Computed values

Ge1 Hf1 O8 Si2 (Pm) was studied in DFT (PBEsol), where its unit-cell parameter a equals 4.385 Å, its cell length b equals 2.871 Å, its c-axis length equals 8.925 Å, its density equals 6.434 g cm⁻³, its nearest-neighbor distance averaged over all atoms equals 1.837 Å and its conventional unit cell angle β equals 90.01 degrees.
Ni1 Ru1 (R-3m) (+1.6% (0001) biaxial strain) was studied in DFT-LDA, where its unit-cell parameter a equals 2.611 Å, its c-axis length equals 12.21 Å, its density equals 11.05 g cm⁻³, its nearest-neighbor distance averaged over all atoms equals 2.532 Å, its distance from nickel to the closest atom in its first coordination shell equals 2.532 Å and its longest Ni–neighbour distance in the first coordination sphere equals 2.611 Å.
Within r2SCAN meta-GGA, C2 N3 Zr5 (R-3m) (-3% (0001) biaxial strain) is found to have a unit-cell parameter a of 3.184 Å, a c-axis length of 40.94 Å, a density of 7.238 g cm⁻³, a nearest-neighbor distance averaged over all atoms of 2.275 Å, a distance from carbon to the closest atom in its first coordination shell of 2.274 Å and a longest C–neighbour distance in the first coordination sphere of 2.283 Å.
Experimentally, unstrained HfTe2 (P-3m1) has a = 3.951, c = 6.658 Å. HfTe2 (P-3m1) (+2.4% biaxial strain in the (0001) plane) was studied in PBE+D3(BJ), where its unit-cell parameter a equals 3.976 Å, its c-axis length equals 6.487 Å, its density equals 8.107 g cm⁻³, its nearest-neighbor distance averaged over all atoms equals 2.886 Å, its distance from hafnium to the closest atom in its first coordination shell equals 2.886 Å and its longest Hf–neighbour distance in the first coordination sphere equals 2.886 Å.
B3 C1 Co3 Zr1 (P6₃/m) was studied in DFT (PBE), where its unit-cell parameter a equals 7.176 Å and its c-axis length equals 3.244 Å.
Within DFT (PBEsol), Co2 Fe3 Pt1 (P-3m1) is found to have a unit-cell parameter a of 4.061 Å, a c-axis length of 5.057 Å, a density of 11.05 g cm⁻³ and a nearest-neighbor distance averaged over all atoms of 2.448 Å.
Al1 Ga1 In2 O4 (P-3m1) was studied in DFT (PBE), where its unit-cell parameter a equals 2.984 Å, its c-axis length equals 13.15 Å, its density equals 6.394 g cm⁻³ and its nearest-neighbor distance averaged over all atoms equals 2.064 Å.
Within DFT (PBE), Ba3 Hf1 O9 Zr2 (P4/mmm) is found to have a unit-cell parameter a of 4.224 Å, a c-axis length of 12.68 Å, a density of 6.732 g cm⁻³ and a nearest-neighbor distance averaged over all atoms of 2.283 Å.
Ir1 Mn6 N2 Ni1 (Fm-3m) was studied in DFT (PBE), where its unit-cell parameter a equals 7.724 Å, its density equals 8.770 g cm⁻³ and its nearest-neighbor distance averaged over all atoms equals 2.091 Å.
Experiment gives Li2PtF6 (P42/mnm) a = 4.65, c = 9.14 Å (trirutile). Experiment gives Li2PtF6 (Na2SnF6 type, P21/c) a density of 5.33 g/cm³ (direct density measurement). lithium hexafluoroplatinate(IV) (P4₂/mnm) was studied in DFT (PBEsol), where its unit-cell parameter a equals 4.636 Å, its c-axis length equals 9.166 Å, its density equals 5.444 g cm⁻³, its nearest-neighbor distance averaged over all atoms equals 1.962 Å, its distance from platinum to the closest atom in its first coordination shell equals 1.949 Å and its longest Pt–neighbour distance in the first coordination sphere equals 1.951 Å.
MoTiS4 (P-3m1) (+3% biaxial strain in the (0001) plane) was studied in PBE+D3(BJ), where its unit-cell parameter a equals 3.315 Å, its c-axis length equals 23.43 Å, its density equals 4.052 g cm⁻³, its nearest-neighbor distance averaged over all atoms equals 2.435 Å, its distance from sulfur to the closest atom in its first coordination shell equals 2.428 Å and its longest S–neighbour distance in the first coordination sphere equals 2.439 Å.
Within DFT (PBE), As4 Ba1 Fe4 K1 (Cmmm) is found to have a unit-cell parameter a of 5.560 Å, a cell length b of 13.17 Å and a c-axis length of 5.561 Å.
Within r2SCAN meta-GGA, Se2 Sn5 Te3 (R-3m) is found to have a unit-cell parameter a of 4.408 Å, a c-axis length of 53.81 Å, a density of 6.240 g cm⁻³, a nearest-neighbor distance averaged over all atoms of 3.099 Å, a distance from tellurium to the closest atom in its first coordination shell of 3.164 Å and a longest Te–neighbour distance in the first coordination sphere of 3.172 Å.
Within DFT (PBE), O4 Sn1 Ti1 (Pnc2) is found to have a unit-cell parameter a of 5.105 Å, a cell length b of 4.700 Å, a c-axis length of 5.755 Å, a density of 5.546 g cm⁻³, a nearest-neighbor distance averaged over all atoms of 1.928 Å and a distance from oxygen to the closest atom in its first coordination shell of 1.856 Å.
Within DFT (PBEsol), C1 Se6 Sn2 (C222) (at a pressure of 4.5 GPa) is found to have a unit-cell parameter a of 5.749 Å, a cell length b of 12.69 Å, a c-axis length of 7.095 Å, a density of 4.640 g cm⁻³, a nearest-neighbor distance averaged over all atoms of 2.207 Å and a distance from selenium to the closest atom in its first coordination shell of 1.951 Å.
Within DFT (PBEsol), Al1 As5 Ga7 P3 (Cm) (-1.6% (001) biaxial strain) is found to have a unit-cell parameter a of 12.88 Å, a cell length b of 3.883 Å, a c-axis length of 13.79 Å, a density of 4.794 g cm⁻³, a nearest-neighbor distance averaged over all atoms of 2.375 Å and a distance from arsenic to the closest atom in its first coordination shell of 2.413 Å.